Calculated properties

When CrB-type zirconium monosilicide is calculated with r²SCAN with the coupling to phonons, the r2SCAN electronic specific heat coefficient γ, including any spin-orbit correction is 1.34 mJ/(mol K²).
When O₆ScV₂ (space group P2₁/c, monoclinic) (temperature: 300, grain: 50) is calculated with Boltzmann equation in the hybrid HSE06, the HSE06-BTE average phonon linewidth normalized by frequency at 300 K is 2.04 % and the relative coherence contribution to the lattice thermal conductivity at 300 K (BTE, HSE06) is 19.01 %.
We ran r²SCAN on Na3GeTaSi3O12 (space group Ia-3) and found that its ΔEf is -2.67 eV/atom.
When GeNSr (space group P4/nmm, tetragonal) is calculated with Boltzmann equation in r²SCAN, the coherence fraction κC/(κP + κC) at 300 K from r2SCAN BTE calculations is 3.00 % and the average phonon linewidth-to-frequency ratio at 300 K from the Boltzmann transport equation with r2SCAN is 2.00 %.
When the (022̄1) surface of rhombohedral perovskite lanthanum gallate is calculated with r²SCAN, the E_surf is 1.33 J/m^2.
When Mg4CdSe5 (space group R3m) is calculated with r²SCAN+rVV10, the computed band gap is 2.26 eV.
We ran r²SCAN on Rh4ZnSi2 (space group I4/mmm) and found that its calculated density is 9.75 g/cm3, its energy relative to the most stable decomposition products is 63 meV per atom, its cohesive energy per atom is 5.36 eV/atom and its DOS at the Fermi level is 0.38 per eV per atom.
We ran phonons at Γ and the response to a field (r²SCAN) on Cu2MgSiSe2S2 (space group Pmn21) (temperature: 600, bands: hse06, carriers: electrons, doping: 19) and found that its εs (AMSET input) is 8.6 and its effective polar-optical-phonon (POP) energy is 39 meV.
When O₄SnV (space group I4₁md, tetragonal) (temperature: 300) is calculated with Boltzmann equation in r²SCAN (remark: without scattering by spins), the isotropic average of the lattice thermal conductivity at 300 K at the r2SCAN level is 2.88 W/(m·K), the lattice contribution to the thermal conductivity along the least conducting axis at 300 K, calculated by solving the BTE with the r²SCAN functional is 2.72 W/(m·K) and the κL anisotropy (max/min) at 300 K from the r²SCAN phonon BTE is 1.08.
We ran r²SCAN on the (131) surface of Al₂B₂CoMn₂ (space group Cmmm, orthorhombic) and found that its work function Φ is 4.54 eV.
We ran r²SCAN on Sc5Hf5Ge6 (space group Amm2) and found that its modulus of rigidity is 82 GPa and its elastic modulus is 200 GPa.
We ran r²SCAN on IrLa₂Mn₃Si₄ (space group P4̄m2, tetragonal) and found that its modulus of rigidity is 69 GPa and its elastic modulus is 168 GPa.
When Cu₂SiTe₃ (space group Cc, monoclinic) is calculated with strained cells' stresses (r²SCAN+rVV10), the longitudinal elastic stiffness given to AMSET is 100 GPa.
When AGGS (AgGaGeS₄) (space group I4̄, tetragonal) is calculated with HSE06, the computed direct band gap is 3.24 eV. When AgGaGeS4 (orthorhombic Fdd2) is measured, the band gap is 2.84 eV (300 K).
When MAX-phase InNZr₂ is calculated with anisotropic Eliashberg theory in r²SCAN, the superconducting transition temperature from anisotropic Eliashberg theory in r2SCAN, including any correction for spin-orbit coupling is 0.5 K.
We ran an optimally tuned hybrid with spin-orbit coupling on orthorhombic SrSnO3 (space group Pnma) and found that its computed band gap is 4.39 eV. Experimentally, it has an optical gap of 4.1 eV (roughly, an indirect gap, at an unstated temperature).
When lead-tin yellow type I (Pb₂SnO₄) (space group P4₂/mbc, tetragonal) is calculated with r²SCAN, of the electrons alone, at long wavelengths, the birefringence is 0.017 and the real part of the refractive index is 2.200. Experiment gives it a refractive index of 2.29 (lead-tin yellow type I, at 589 nm).
We ran r²SCAN on scheelite-type calcium molybdate and found that its ε∞ is 3.75, its frequency of the lowest Γ-point optical mode is 113 cm^-1 and its highest zone-centre phonon wavenumber with the longitudinal-optical (LO) correction is 916 cm^-1.
We ran r²SCAN on the (101̄4) surface of Co₈TaZr₃ (space group R3m, rhombohedral) and found that its E_surf is 2.43 J/m^2.
When CaO₆RuSrY (space group Pc, monoclinic) is calculated with r²SCAN, the calculated density is 5.20 g/cm3, the energy relative to the most stable decomposition products is 17 meV per atom and the cohesive energy per atom is 5.84 eV/atom.
We ran r²SCAN, Reuss's bound at 300 K on Li₂MgSi (space group P4̄3m, cubic) and found that its r2SCAN-calculated K_Reuss at 300 K is 42.6 GPa.
We ran r²SCAN on α-quartz BeF2 (space group P3121) and found that its calculated density is 2.40 g/cm3, its energy relative to the most stable decomposition products is -2038 meV per atom and its cohesive energy per atom is 5.36 eV/atom. Experiment gives BeF2 (amorphous, glass) a density of 1.99 g/cm³. Experiment gives BeF2 (phase not stated) a cohesive energy of 359.4 kcal/mol.
When the (001) surface of CuAl5S8 (space group P-42m) is calculated with r²SCAN (remark: may be polar), the E_surf is 0.55 J/m^2.
When paraelectric lithium niobate is calculated with B3LYP, the average volume per atom is 10.7 Å3/atom. In experiments on it, the volume is 10.29 Å³/atom (diffraction).